Simulation summary

[PBE] L12 AlFe3: near-Fermi-level density of states (DOS, window half-width ≈ 0.2 eV) = 0.576 states/eV per atom, average Fermi velocity = 2.898 10⁵ m/s, spin polarization ratio near the Fermi energy = -19.22 %, largest atomic spin magnetic moment = 2.288 μ_B; vs expt.: AlFe3 (phase not stated): ordered moment = 2.18 μB (for Fe, 0 K, site D)
[LDA] CuNiTe2, (10-10) surface slab, with a thickness of about 7 Å: near-Fermi-level density of states (DOS, window half-width ≈ 0.2 eV) = 0.856 states/eV per atom
[PBE] C15 MgZn2 in Fd-3m, no. 227, neutral H interstitial (H_i), Mg-rich environment, 24 atoms per supercell: formation enthalpy = 0.77 eV
[PBEsol] covellite CuS in P63/mmc: mean atomic volume = 16.5 Å³ per atom; vs expt.: volume = 16.97 Å³/atom (diffraction)